Computed values

Calculations on Se2 Te1 (P43212, #96) (under biaxial strain of -1% in the (110) plane) with PBE yield a volume of 31.7 Å³/atom. Calculations on α-MoSi2 (I4/mmm) with PBE yield a volume of 13.6 Å³/atom. When MoSi2 (I4/mmm) is measured, the volume is 13.42 Å³/atom (diffraction). With r2SCAN, we obtain for calcite-type gallium orthoborate (under biaxial strain of +1% in the (10-10) plane) a volume of 8.7 Å³/atom. As measured, unstrained GaBO3 (R-3c) has a volume of 8.53 Å³/atom (100 K, diffraction). With MACE-MPA-0 (machine-learned potential), we obtain for NaFeAs (sodium iron arsenide) (P4/nmm, #129) (under biaxial strain of +2.4% in the (001) plane) a volume of 17.2 Å³/atom. Calculations on Al1 Ni1 Zr1 (P-62m, #189) (under biaxial strain of +1% in the (11-20) plane) with PET-MAD-S 1.6 (machine-learned potential) yield a volume of 16.1 Å³/atom. Calculations on Bi2Sb4Se2Te7 (C2/m) (+1.6% uniaxial strain along [010]) with LDA yield a volume of 31.0 Å³/atom. Calculations on TiNb2Si6 (C222) with PBE yield a volume of 14.6 Å³/atom. With PBEsol, we obtain for Hg1 Pb1 Te2 (R-3m, #166) a volume of 30.1 Å³/atom. With PBEsol, we obtain for La1 Mn2 Ni3 (P6/mmm, #191) a volume of 14.7 Å³/atom. With SevenNet-l3i5 (machine-learned potential), we obtain for Au1 In2 Sb2 (P-3m1, #164) (pressure: 1 GPa) a volume of 25.0 Å³/atom. Calculations on CuZn2GaS4 (I-42m) (-1.5% uniaxial strain along [001]) with LDA yield a volume of 18.2 Å³/atom. As measured, unstrained CuZn2GaS4 (I-42m) has a volume of 19.03 Å³/atom (299 K, diffraction). With PBE, we obtain for La1 Pb3 (Pm-3m, #221) a volume of 31.6 Å³/atom. When it is measured, the volume is 29.52 Å³/atom (diffraction). Calculations on Ge3 O8 Si1 (P2, #3) (under biaxial strain of -1.5% in the (100) plane) with PBEsol yield a volume of 8.7 Å³/atom. With PET-OMat-S (machine-learned potential), we obtain for Co1 Ni1 Pt2 (Cmmm, #65) (under biaxial strain of +1.5% in the (100) plane) (remark: not the ground state) a volume of 13.7 Å³/atom. Calculations on 2H-tungsten(IV) selenide (P63/mmc, #194) (-1.6% axial strain in the [1-100] direction) with vdW-DF-cx yield a volume of 20.3 Å³/atom. In the lab, unstrained WSe2 (P63/mmc) shows a volume of 20.26 Å³/atom (diffraction). With PBE+D3(BJ), we obtain for Mo1 Re1 S4 (P-6m2, #187) (pressure: 1 GPa) a volume of 16.6 Å³/atom. Calculations on Cu2 Zn1 (I4/mmm, #139) (under biaxial strain of +1% in the (001) plane) with PET-MAD-S 1.6 (machine-learned potential) yield a volume of 12.2 Å³/atom. Calculations on HfZrO4 (hafnium zirconate) (P-4m2, #115) with PET-OMat-S+D3(BJ) (machine-learned potential) yield a volume of 11.2 Å³/atom. With GFN1-xTB (tight binding), we obtain for hexagonal diamond (carbon) a volume of 5.6 Å³/atom. Experimentally, it has a volume of 5.66 Å³/atom (diffraction). Calculations on zinc-blende SnGe with GFN1-xTB (tight binding) yield a volume of 28.3 Å³/atom. Calculations on S1 Se1 Zn2 (P3m1, #156) (pressure: 1 GPa) with PET-OMat-S+D3(BJ) (machine-learned potential) yield a volume of 20.7 Å³/atom. Calculations on cubic SrF2 (Fm-3m) (-1.6% biaxial strain in the (110) plane) with MACE-MPA-0 (machine-learned potential) yield a volume of 16.6 Å³/atom. When unstrained SrF2 (Fm-3m) is measured, the volume is 15.54 Å³/atom (diffraction). With MACE-MPA-0 (machine-learned potential), we obtain for Si5CGe4 (Imm2) (+1% biaxial strain in the (001) plane) a volume of 19.4 Å³/atom. Calculations on Fe2 Mn1 Ni9 (P4/mmm, #123) with MACE-MPA-0 (machine-learned potential) yield a volume of 11.3 Å³/atom. With r2SCAN, we obtain for Au1 Pd1 (Imma, #74) a volume of 16.2 Å³/atom. Calculations on K1 S2 Y1 (R-3m, #166) (under biaxial strain of -1.5% in the (0001) plane) with PBE yield a volume of 25.6 Å³/atom. Measurements on unstrained K1 S2 Y1 (R-3m) find a volume of 25.54 Å³/atom (293 K, diffraction). With SevenNet-l3i5 (machine-learned potential), we obtain for Co1 Mn1 Te2 (Pmma, #51) a volume of 17.5 Å³/atom. With CHGNet 0.3.0 (machine-learned potential), we obtain for Bi3 In2 Sb1 (P-6m2, #187) (under biaxial strain of -1.5% in the (10-10) plane) a volume of 33.8 Å³/atom. Calculations on F7 Li1 O1 V2 (Cm, #8) with PBE+U yield a volume of 13.1 Å³/atom. Calculations on LiH (lithium hydride) (Fm-3m, #225) with PBEsol yield a volume of 7.9 Å³/atom. As measured, it has a volume of 8.16 Å³/atom (diffraction). With PBE+D3(BJ), we obtain for Hf2 S1 Se2 Te1 (P3m1, #156) (pressure: 0.5 GPa) a volume of 24.2 Å³/atom. Calculations on HfWFe2 (P4/mmm) with SevenNet-l3i5 (machine-learned potential) yield a volume of 14.6 Å³/atom.